DFT results

Formula & Space group & Case & Theory & Remark & Result & expt. \\
\hline
AgGe15Te8Se8 & #1 & - & r²SCAN & - & B0 28 GPa & - \\
α-PbO2-type SnO2 & - & - & r2SCAN+rVV10 & - & volume 11.8 Å³/atom & SnO2 (P42/mnm): volume = 11.97 Å³/atom (diffraction) \\
ordered In0.5Ga0.5Se & #156 & - & rev-vdW-DF2 & - & calculated lowest direct bandgap 0.66 eV & - \\
Mg3Pt5 & Cmmm & - & r²SCAN & - & B0 169 GPa & - \\
Ti6ON5 (131) surface & #12 & - & r²SCAN & - & hydrogen adsorption energy calculated with the r²SCAN functional -0.161 eV & - \\
CdGa2SnN4 & #121 & - & G0W0 with spin-orbit coupling & - & calculated electronic band gap 1.34 eV & - \\
scheelite LuVO4 & - & - & G0W0@r2SCAN (with r2SCAN's spin-orbit coupling added) & - & calculated smallest direct gap from G0W0 with spin-orbit coupling 4.52 eV; smallest vertical gap minus band gap by single-shot GW including spin-orbit effects 0.00 eV & - \\
MoBe4Cd3Sn8P16 & #82 & - & r2SCANh & - & volume 22.2 Å³/atom & - \\
Sc7Hg2Te2 & #44 & - & r2SCAN+rVV10 & - & formation energy from the elements -0.71 eV/atom & - \\
ScRh4In3 & I4/mmm & (001) surface & LDA & - & surface energy per unit area 1.91 J/m^2 & - \\
Zr16C & #164 & spin polarization neglected & r²SCAN & - & ρ 6.37 g cm⁻³; cohesive energy per atom 5.89 eV/atom; N(EF) 0.627 per eV per atom & - \\
SrO3 (001) surface & #41 & - & r²SCAN & may be polar & surface energy per unit area 0.98 J/m^2 & - \\
Bi16Ti15SiO56 & #2 & - & r²SCAN & - & volume 12.7 Å³/atom & - \\
Y2CuS & Cmcm & neutral Cu vacancy, Cu-rich & r²SCAN & - & formation enthalpy 1.05 eV & - \\
Nb2IrAl3 (21-30) surface & #194 & - & r²SCAN & - & WF 4.00 eV & - \\
Sr2Bi2S5 & Pnma & - & G0W0@r2SCAN (with r2SCAN's spin-orbit coupling added) & - & calculated smallest direct gap from G0W0 with spin-orbit coupling 1.63 eV; smallest vertical gap minus band gap by single-shot GW including spin-orbit effects 0.00 eV & - \\
CuCdGaS3 & #20 & - & r2SCAN+rVV10 & - & ρ 4.64 g cm⁻³; decomposition energy ΔEd (compound minus competing phases) 22 meV per atom; cohesive energy per atom 3.66 eV/atom & - \\
MgZn3O4 & Cm & - & HSE06 & - & Nv*K* (electrons, HSE06) 1; me* (HSE06, lightest direction) 0.29 m0; HSE06 electron effective mass along the heaviest direction 0.29 m0; assured electron complexity factor (HSE06) 1; assured HSE06 electron DOS effective mass 0.28 m0; smallest HSE06 direct gap between the first and second conduction bands near the band edge (up to 5 eV) 4.39 eV & - \\
CaMgB2O5 & P21/c & - & HSE06 & - & calculated lowest direct bandgap 7.36 eV & - \\
Pb8In15AlO40 & #8 & - & r²SCAN & - & ρ 7.11 g cm⁻³; decomposition energy ΔEd (compound minus competing phases) 56 meV per atom; cohesive energy per atom 4.24 eV/atom & - \\
AgIn8(PF6)7F6 (100) surface & #1 & - & r²SCAN & may be polar & surface energy per unit area 0.16 J/m^2 & - \\
ordered SrSe0.5S0.5 & #166 & - & r2SCAN+rVV10 & - & formation energy from the elements -2.43 eV/atom & - \\
HoGa2 (10-11) surface & #191 & - & r²SCAN & - & WF 4.16 eV & - \\
GeSiS4 & I222 & (110) surface & r²SCAN & - & E_vac − E_VBM 6.63 eV & - \\